At the HSE06 level, LiBaAs (P-6m2) (+1.2% biaxial strain in the (0001) plane) shows a theoretical lowest direct band-gap energy E_dir of 1.222 eV.
At the HSE06@PBE level, c-zirconium oxide shows a theoretical lowest direct band-gap energy E_dir of 5.651 eV. When ZrO2 (monoclinic, P21/c) is measured, the smallest direct gap is 5.3 eV (electron energy loss spectroscopy).
According to r2SCANh, cubic tin(IV) sulfide (SnS2) (Fd-3m, cubic) has a theoretical lowest direct band-gap energy E_dir of 2.065 eV. In experiments on SnS2 (CdI2 type (C6), P-3m1), the smallest direct gap is 2.88 eV (direct transition, optical absorption).
According to HSE06@PBE, trigonal barium antimonate (BaSb2O6) (P-31m, trigonal) has a theoretical lowest direct band-gap energy E_dir of 4.814 eV.
At the HSE06 level, AlN (F-43m) (on the lattice of GaN) shows a theoretical lowest direct band-gap energy E_dir of 4.450 eV. In experiments on AlN (F-43m), the smallest direct gap is 5.93 eV (film, spectroscopic ellipsometry).
According to HSE06, argutite (germanium oxide) (+1.5% biaxial strain in the (001) plane) has a theoretical lowest direct band-gap energy E_dir of 2.605 eV. Experimentally, unstrained GeO2 (rutile, P42/mnm) has a band gap of 4.68 eV (10 K, optical absorption).
According to GW (G0W0@PBE), tetragonal hafnium dioxide (HfO2) (P4_2/nmc, tetragonal) (at 2.5 GPa) has a theoretical lowest direct band-gap energy E_dir of 6.385 eV. In experiments on HfO2 (monoclinic, P21/c) at ambient pressure, the smallest direct gap is 5.61 eV (powder, 300 K, diffuse reflectance).
At the LDA level, SiGe (P63mc) shows a theoretical lowest direct band-gap energy E_dir of 0.655 eV.